First-principles data

| compound | space group | case | experiment | functional | remark | result |
|---|---|---|---|---|---|---|
| Cu8Al7NbO16 | R-3m | - | - | B3LYP | - | net magnetization 0.00 μB/atom |
| Lu2O2(O2) | C2/m | - | - | HSE06 | - | net magnetization 0.00 μB/atom |
| BiNb3O9 | P21/m | - | - | r²SCAN | - | modulus of elasticity in shear 75 GPa; elastic modulus 186 GPa |
| Ba8AgTa7O16N8 | P4mm | (0 1 0) face | - | r²SCAN | - | surface energy γ 0.99 J/m^2 |
| Ta3AlC2 MAX phase | - | S_i | - | r²SCAN | - | single-atom sulfur binding energy in the host -1.42 eV; excess volume of the cell with one added S atom over the pristine cell 15.0 Å^3; Δμ_tot of the cell upon incorporation of a single S atom 0.00 Bohr magnetons |
| SrPd2In | P63/mmc | face: (0 0 1) | - | r²SCAN | - | surface energy γ of the (001) face with its energetically favored termination 0.44 J/m^2; WF of the (001) termination with the lowest surface energy 2.49 eV |
| La3Ga5SnO14 | P321 | - | - | r2SCAN with spin-orbit coupling, ΔSCF scaled to measurement | - | Bi³⁺ A-band absorption energy 3.999 eV |
| ZnIn2SnO6 | R3 | ion: O, by: vacancy, directions: 3 | - | a search for hops corrected in HSE06 (with a learned potential, which alone relaxed some or all structures) | here with no correction for the supercell's size | O vacancy migration barrier for 3D diffusion (HSE06) 1.18 eV |
| Na3Sc2Pb3 | P63/mcm | - | - | r²SCAN | - | average formation energy E_f for a vacancy set 1.04 eV |
| Lu2NiMnO6 | P21/c | - | saturation moment per atom 0.52 μB (2.5 K, magnetometry) | r2SCAN+U+rVV10 | - | net magnetization 0.50 μB/atom |
| LiSmCu2P2 | P-3m1 | - | - | r²SCAN | - | crystal density 6.24 g/cc; energy relative to competing phases -48 meV/atom; electronic density of states at the Fermi level N(EF) 0.06 per eV per atom |
| MoPt2Si3 | Pmc21 | neutral Pt vacancy | - | r²SCAN | - | change in total cell magnetization due to one vacancy 0.00 Bohr magnetons |
| Mg3Hg2S5 | I-4m2 | - | - | r2SCAN+rVV10 | - | crystal density 4.46 g/cc; energy relative to competing phases 57 meV/atom; cohesive energy 3.28 eV atom⁻¹ |
| Sc2PdGa8 | P4/mmm | (1 1 2) face | - | r²SCAN | - | electron work function 4.30 eV |
| TlBC4N4 | I41/a | gap: G0W0, wavelength: 589, thickness: 500 | - | r2SCAN+rVV10 | - | calculated Kane energy at the minimum direct band gap 2.03 eV |
| La2Ni3Ir | R-3m | - | - | r²SCAN | - | heat of formation -0.42 eV atom⁻¹ |
| Nb5Si2As | I4/mcm | - | - | r2SCAN+rVV10 | - | net magnetization 0.00 μB/atom |
| Mg2SnGeP4 | I-4 | - | - | r²SCAN | - | heat of formation -0.40 eV atom⁻¹ |
| SrPd4Si4 | I4/m | (100) surface | - | r²SCAN | - | surface energy γ 1.01 J/m^2 |
| LuSc7In24S48 | R3 | - | - | r2SCANh | - | calculated bandgap energy 2.47 eV |
| ScNi2Ge3 | I4/mmm | - | - | r²SCAN | - | heat of formation -0.34 eV atom⁻¹ |
| Be2PbSiP4 | I-4 | - | - | QSGW with the vertex | - | fundamental gap from vertex-corrected quasiparticle self-consistent GW 0.98 eV; minimum direct band gap from QSGW with vertex corrections 1.66 eV |
| Y4BiS2 | Cmcm | - | - | r²SCAN | - | modulus of elasticity in shear 39 GPa; elastic modulus 101 GPa |
| CsAgZrTe3 | P21/m | - | - | r2SCAN+rVV10 | - | crystal density 5.82 g/cc; energy relative to competing phases -9 meV/atom; cohesive energy 3.88 eV atom⁻¹ |